Task: estimate the rev-vdW-DF2 result for an atomically thin sheet of 3R-MoSe₂ (2-layer slab) (remark: doubtful).
Answer: electron affinity 4.02 eV

Q: What does DFT (PBE) give for rutile F₂Mg in P4₂/mnm, tetragonal?
A: The calculated widest gap in the density of states around EF is 6.876 eV and the calculated electronic gap between occupied and empty levels is 6.876 eV.
Measurements on it find a band gap of 12.2 eV.

Q: What does DFT (PBE) give for CuNi₂Sn in Ama2, orthorhombic?
A: The volume per atom is 13.7 Å³ per atom.
When CuNi2Sn (Fm-3m) is measured, the volume is 13.05 Å³/atom (diffraction).

Task: estimate the DFT (PBEsol) result for the (112̄0) surface plane of HgPbSTe in R3m, rhombohedral (4.8 Å slab).
Answer: E_surf 0.23 J/m2

Q: What does WC give for the (010) surface plane of Al₃AsP₂ in Imm2, orthorhombic (11.8 Å slab) (remark: doubtful: it includes the strain energy of another functional's geometry)?
A: The E_surf is 0.97 J/m2.

Task: estimate the DFT (PBEsol) result for the (101) surface of BaFe2P2 in I4/mmm (10.8 Å film) (remark: doubtful).
Answer: average DOS within approximately ±0.2 eV of the Fermi level 0.843 states/eV per atom

Q: What does HSE06@PBE give for a neutral O vacancy (site 6 of 6) in InGa3O6 in Cm (30-atom cell)?
A: The calculated widest gap in the density of states around EF is 2.845 eV and the calculated electronic gap between occupied and empty levels is 2.845 eV.
Measurements on (In0.25Ga0.75)2O3 (alloy) find a band gap of 4.55 eV (PLD film).

Task: estimate the DFT (PBE) result for the (112̄0) surface plane of CdSe₃Zn₂ in P3m1, trigonal (8.3 Å slab).
Answer: mean nearest-neighbour (NN) spacing 2.471 angstrom, film thickness measured between the outermost atomic centers 7.057 angstrom and smallest interatomic separation 2.417 angstrom